When InGa4P3Sb2 [R3m] (+3% biaxial strain in the (0001) plane, other dimensions held) is calculated with DFT-PBEsol (remark: doubtful: differences from other cells or methods may come from unequal k-meshes, smearings or other settings; without LO-TO splitting), the highest-frequency Γ mode without LO–TO splitting is 339 cm-1.
We ran r2SCAN+D3(BJ) on Ba2Cd2O2SeTe [#156] (constrained to the Ba2Zn2O2SeTe lattice) (remark: without LO-TO splitting) and found that its highest-frequency Γ mode without LO–TO splitting is 541 cm-1.
We ran SevenNet-0 (machine-learned potential) on Ba4MgAl [P4/mmm] (on the lattice of Ba4MgIn) (remark: without LO-TO splitting) and found that its highest-frequency Γ mode without LO–TO splitting is 151 cm-1.
Experiment gives Br (Cmce) a highest zone-centre phonon of 301 cm⁻¹ (Raman spectroscopy). When bromine (Br) [#87] is calculated with DFT (LDA) (remark: without LO-TO splitting), the highest-frequency Γ mode without LO–TO splitting is 223 cm-1.
We ran PET-MAD-S 1.6 (machine-learned potential) on V3SnN [#221] (remark: without LO-TO splitting) and found that its highest-frequency Γ mode without LO–TO splitting is 641 cm-1.
When Ag2PbCdCl6 [#146] is calculated with DFT (LDA) (remark: without LO-TO splitting), the highest-frequency Γ mode without LO–TO splitting is 266 cm-1.
We ran PET-OMAD-S (machine-learned potential) on In7P4Sb3 [#160] (remark: without LO-TO splitting) and found that its highest-frequency Γ mode without LO–TO splitting is 310 cm-1.
When Hg2InAlCl4 [Cm] is calculated with DFT-PBEsol (remark: without LO-TO splitting), the highest-frequency Γ mode without LO–TO splitting is 489 cm-1.
When NaAuH2 [R-3m] is calculated with DFT (LDA) (remark: doubtful: it relaxed to a cell whose proportions differ from the given one's by over 8%; without LO-TO splitting), the highest-frequency Γ mode without LO–TO splitting is 2157 cm-1.
When SrCaIr4Ge4 [#65] (+1.5% biaxial strain in (001), no Poisson relaxation) is calculated with PET-OMat-S (machine-learned potential) (remark: without LO-TO splitting), the highest-frequency Γ mode without LO–TO splitting is 240 cm-1.
When Sr2BeN2 [#139] is calculated with DFT (LDA) (remark: without LO-TO splitting), the highest-frequency Γ mode without LO–TO splitting is 1227 cm-1.
We ran DFT (r2SCAN) on Tl2SeSO5 [#1] (remark: without LO-TO splitting) and found that its highest-frequency Γ mode without LO–TO splitting is 1088 cm-1.